Simulation summary

crystal	space group	system	lab value	functional	remark	result
scandium aluminate	I4/mcm, No. 140	under 6 GPa	ScAlO3 (Pnma) at ambient pressure: volume 9.30 Å³/atom (diffraction)	DFT (PBEsol)	-	V/N 9 Å³ per atom
InTe	P63/mmc	on the lattice of InSe	-	PBE+D3(BJ)	doubtful	Hill-averaged shear modulus G$_{H}$ 19.02 GPa; Young's modulus (Voigt–Reuss–Hill average) 51.52 GPa; C$_{11}$ 79.62 GPa; C$_{12}$ 42.91 GPa; C$_{13}$ 43.01 GPa; C$_{33}$ 122.5 GPa
Mn3Co2Al3	P-6m2	-	-	SevenNet-0 (machine-learned potential)	-	Hill-averaged shear modulus G$_{H}$ 38.16 GPa; Young's modulus (Voigt–Reuss–Hill average) 102.0 GPa; C$_{11}$ 155.1 GPa; C$_{12}$ 99.79 GPa; C$_{13}$ 54.26 GPa; C$_{33}$ 212.9 GPa
ReO3-type aluminium fluoride	-	-	-	DFT (PBEsol)	-	Poisson's ratio ν$_{H}$ in the Hill approximation 0.248; speed of sound (longitudinal, polycrystalline) 8.937 km/s; aggregate shear-wave velocity V$_{S}$ 5.174 km/s; Θ$_{D}$ (elastic) 752.3 K
In$_{2}$AlN$_{3}$	Cmc2$_{1}$, No. 36	-	-	HSE06@PBE	-	calculated lowest direct bandgap 1.741 eV
ZnTiBi2	P3m1	+2.4% biaxial strain in the (0001) plane	-	DFT (PBE)	-	calculated lowest direct bandgap 0.678 eV
ordered Hf$_{0.5}$Ti$_{0.5}$N	Pmmn, No. 59	+3% biaxial strain in (001), no Poisson relaxation	-	DFT (PBE)	-	density of electronic states g(E) within roughly 0.2 eV on either side of the Fermi level 0.395 states/eV per atom
Ni$_{3}$Fe$_{3}$Sn$_{2}$	P$\bar{6}$m2, No. 187	-	-	MACE-MPA-0 (machine-learned potential)	-	ΔH$_{f}$ 0.0 eV atom⁻¹
alane	Pnnm, No. 58	(010) biaxial strain, ε = -1.5%	-	DFT (PBEsol)	-	strain-induced change in total energy 1.287 meV per atom; average of the two in-plane principal stresses (tension taken as positive) -1.460 GPa
ordered Mn$_{2}$HfSi$_{1.5}$Ge$_{0.5}$	Pma2, No. 28	-	-	DFT (PBE)	-	ΔH$_{f}$ -0.5 eV atom⁻¹
SrCdDySbO6	F-43m	-	-	DFT (PBE)	-	mass per unit volume 6.643 g cm⁻³; mean NN distance 2.201 Å; a-axis length 8.341 Å; ⟨d⟩ from the Cd site to its 12 NNs 2.950 Å
PbZnTe2	R3m	-	-	RPBE	doubtful: it includes the strain energy of another functional's geometry	ΔH$_{f}$ -0.4 eV atom⁻¹
ordered Hf$_{0.25}$Zr$_{0.25}$Ti$_{0.5}$N	Cccm, No. 66	-	-	DFT (PBE)	-	density of electronic states g(E) within roughly 0.4 eV on either side of the Fermi level 0.400 states/eV per atom; total energy with respect to the I$\bar{4}$m2-ordered phase -6.541 meV per atom
W$_{2}$MoS$_{6}$	-	ultrathin sheet, -0.5% in-plane biaxial strain	-	DFT (PBEsol)	-	hole effective mass (harmonic mean over directions) 0.478 m_e; strain-induced change in total energy 0.963 meV per atom; mean in-plane 2D stress (positive = tensile) -0.926 N/m
V2ZrSnH2	Pmm2	-	-	r2SCAN meta-GGA	doubtful: it includes the strain energy of another functional's geometry	ΔH$_{f}$ -0.1 eV atom⁻¹
YCoGa5	P4/mmm	at 1.5 GPa	-	PET-MAD-S 1.6 (machine-learned potential)	-	V/N 17 Å³ per atom
CoNi$_{3}$Si$_{4}$	R3, No. 146	-	-	DFT (PBE)	-	ΔH$_{f}$ -0.5 eV atom⁻¹
CaSrNF	R3m	+0.5% biaxial strain in the (0001) plane	-	DFT (PBEsol)	-	a-axis length 3.637 Å; c-axis lattice parameter 17.72 Å; mass per unit volume 3.943 g cm⁻³; mean NN distance 2.503 Å; shortest F–X distance (X in the first shell) 2.645 Å; maximum first-shell F–neighbour separation r$_{max}$ 2.696 Å
HfNbZrTiO$_{8}$	I$\bar{4}$, No. 82	(001) biaxial strain, ε = +3.6%	-	DFT (PBE)	doubtful	density of electronic states g(E) within roughly 0.4 eV on either side of the Fermi level 0.338 states/eV per atom; spin polarization near the Fermi level 31.20 %; strain-induced change in total energy 36.38 meV per atom
tin tetrabromide	P2$_{1}$/c, No. 14	under 2 GPa	-	r2SCAN+D3(BJ)	-	calculated lowest direct bandgap 2.720 eV
Cd4S3Te	P3m1	-2.4% biaxial strain in the (0001) plane	-	DFT-LDA	-	strain-induced change in total energy 9.360 meV per atom; average of the two in-plane principal stresses (tension taken as positive) -2.411 GPa
bismuth scandate	P4mm, No. 99	under 8 GPa	-	DFT (PBE)	-	calculated E$_{gap}$ 1.3 eV
GeSiP2	P3m1	at 1 GPa	-	DFT-LDA	doubtful	m$_{e}$* 0.44 m_e
W$_{2}$MoTe$_{2}$SSe$_{3}$	-	ultrathin sheet	-	DFT (PBE)	-	m$_{e}$* 0.54 m_e
table salt	-	-	volume 22.19 Å³/atom (diffraction)	SevenNet-0 (machine-learned potential)	-	V/N 23 Å³ per atom
GaAlSb2	P-4m2	-	-	MACE-MPA-0 (machine-learned potential)	-	V/N 30 Å³ per atom
Ba2FeHg2F10	C2/m	-	-	PBE+U	-	a-axis length 19.57 Å; cell length b 6.946 Å; c-axis lattice parameter 7.470 Å; β angle of the conventional unit cell 108.0 deg
scheelite-type AgTcO4	I41/a	+2% uniaxial strain along [001]	-	HSE06 hybrid DFT	-	calculated E$_{gap}$ 2.7 eV
PbCaZr2O6	I-42m	-	-	r2SCAN meta-GGA	-	ΔH$_{f}$ -3.2 eV atom⁻¹
NbW$_{2}$	I4/mmm, No. 139	(001) biaxial strain, ε = +0.8%	-	DFT (PBE)	without LO-TO splitting	highest phonon wavenumber at q = 0 (without LO–TO splitting) 245 cm^-1
Mn$_{2}$NiGaN	P4/mmm, No. 123	applied [001]–[100] shear of +3.6%	-	DFT (PBEsol)	-	density of electronic states g(E) within roughly 0.2 eV on either side of the Fermi level 0.553 states/eV per atom; spin polarization near the Fermi level -0.03 %; maximum atom-resolved spin moment 1.608 μ_B; strain-induced change in total energy 2.772 meV per atom; shearing stress (τ) 2.398 GPa
GdAgS$_{2}$	R3m, No. 160	-	GdAgS2 (P21): volume 22.65 Å³/atom (diffraction)	DFT (PBE)	-	V/N 27 Å³ per atom